DFT results

## KTlSeS (space group Ima2), +2.25% uniaxial strain along [010]
PET-MAD-S 1.6 (machine-learned potential) results
V/N: 28.5 Å3/atom

## KCu3S2 (space group P-3m1, trigonal)
PET-OMAD-S (machine-learned potential) results
V/N: 22.7 Å3/atom
expt.: KCu3S2 (C2/m): volume = 18.23 Å³/atom (diffraction)

## antiperovskite La3InO (space group Pm-3m)
r²SCAN+SOC results
V/N: 26.3 Å3/atom

## MgCdSTe (space group P3m1, trigonal), -0.5% [0001] uniaxial strain
hybrid DFT (HSE06) results
V/N: 29.1 Å3/atom

## Mg6CdZnSe8 (space group P4/mmm, tetragonal)
hybrid DFT (HSE06) results
V/N: 20.6 Å3/atom

## Au2AgCu (space group Immm, orthorhombic)
BEEF-vdW results
V/N: 17.1 Å3/atom

## CdZn2Se3 (space group P3m1, trigonal), P = 3 GPa
WC results
V/N: 23.1 Å3/atom

## 2H-Si, (10-10)-plane biaxial strain: +1.5%
GFN1-xTB (tight binding) results
V/N: 22.5 Å3/atom
expt.: unstrained Si (Fd-3m): volume = 20.02 Å³/atom (298 K, diffraction)